DFT results

1. Fe7Pt2Co5 (space group P4/mmm): DFT (LDA) (remark: doubtful: it includes the strain energy of another functional's geometry) energy of formation 0.02 eV per atom
2. ScPbIO6 (space group P312, no. 149): DFT-PBEsol bulk modulus 93 GPa
3. Y6PbGe3Si4 (space group P1), -1.5% biaxial strain in the (001) plane: MACE-MPA-0 (machine-learned potential) energy relative to the unstrained cell 4.561 meV/atom, mean in-plane stress, positive in tension -2.210 GPa
4. γ-TeO2 (space group P212121, no. 19), +1% uniaxial strain along [001]: DFT-PBEsol hole mass (harmonic mean over directions) 3.272 m_e, median energy of the optical transitions 5.923 eV, energy relative to the unstrained cell 0.087 meV/atom, uniaxial stress, positive in tension 0.376 GPa
5. Al3S2 (space group R-3m, no. 166): BEEF-vdW volume 17.4 Å³ per atom
6. Fe3N2 (space group I4/mmm), no spin: MS-B86bl calculated band gap 0.00 eV
7. Mn3SnN (space group Cmcm): DFT-r2SCAN (remark: doubtful: it relaxed to a cell whose proportions differ from the given one's by over 8%) bulk modulus 49 GPa
8. URh2Ge2 (space group I4/mmm, no. 139): DFT-PBEsol volume 16.8 Å³ per atom
9. Zr2TaS5Te (space group Cm, no. 8): r2SCAN-L (remark: doubtful) density of states within about 0.2 eV of the Fermi level 0.408 states/eV per atom
10. Nb3SnS5Se3 (space group P3m1, no. 156), at 2 GPa: TASK density of states within about 0.4 eV of the Fermi level 0.452 states/eV per atom
11. CaV2O6 (space group P4/mmm, no. 123): DFT-r2SCAN volume 11.3 Å³ per atom
12. CdGeP2 (space group P-4m2, no. 115), on the lattice of CdSnP2: DFT-HSE06 density of states within about 0.2 eV of the Fermi level 0.024 states/eV per atom
13. chalcopyrite AgAlS2 (space group I-42d), -1% biaxial strain in the (100) plane: DFT-PBEsol energy relative to the unstrained cell 0.938 meV/atom, mean in-plane stress, positive in tension -0.668 GPa
14. C5H5ClIN (space group P21/m, no. 11), -2.25% uniaxial strain along [001], other dimensions held: evGW0@PBEsol calculated smallest direct gap 4.911 eV
15. SnCd5Se3TeS2 (space group Cm), +4.5% shear strain between [010] and [100]: TASK calculated smallest direct gap 0.727 eV
16. TaCoSe5 (space group Cmcm, no. 63), on the lattice of TaCoTe5: rVV10 (remark: doubtful: the cells may be in different spin or electronic states, so their differences needn't come from the stated change) density of states within about 0.4 eV of the Fermi level 0.775 states/eV per atom
17. Ag2CoSiTe4 (space group I-42m, no. 121), +2.4% biaxial strain in the (001) plane: DFT-r2SCAN strain normal to the (001) plane -2.945 %
18. C10H22Cl4Se2Sn (space group C2/c): r2SCAN+rVV10 calculated band gap 3.30 eV
19. RbAuF4 (space group P4/mmm, no. 123), at 2.5 GPa: DFT-PBEsol volume 18.3 Å³ per atom [experiment: RbAuF4 (I4/mcm) at ambient pressure: volume = 18.86 Å³/atom (diffraction)]
20. AuAs3O6 (space group P2/m): DFT-PBEsol (remark: doubtful) energy of formation -0.73 eV per atom
21. Mo2SSe3 (space group P3m1, no. 156): rev-vdW-DF2 volume 19.8 Å³ per atom
22. Ag2CdSnTe4 (space group I-42m, no. 121): DFT-r2SCAN onset of strong absorption (10 per μm) 1.149 eV, reflectance at 589 nm 25.65 %, refractive index at 589 nm 2.851, extinction coefficient at 589 nm 0.713, refractive index at 193 nm 1.518, extinction coefficient at 193 nm 2.098
23. Ag2PbS3 (space group Cc, no. 9): r2SCAN+rVV10 density of states within about 0.4 eV of the Fermi level 0.272 states/eV per atom
24. Hf4Si2CP (space group P-3m1): DFT-PBEsol density of states within about 0.2 eV of the Fermi level 0.437 states/eV per atom, shear modulus (Hill average) 71.44 GPa, Young's modulus (Hill average) 186.0 GPa, elastic constant C11 208.3 GPa, elastic constant C12 111.8 GPa, elastic constant C13 134.6 GPa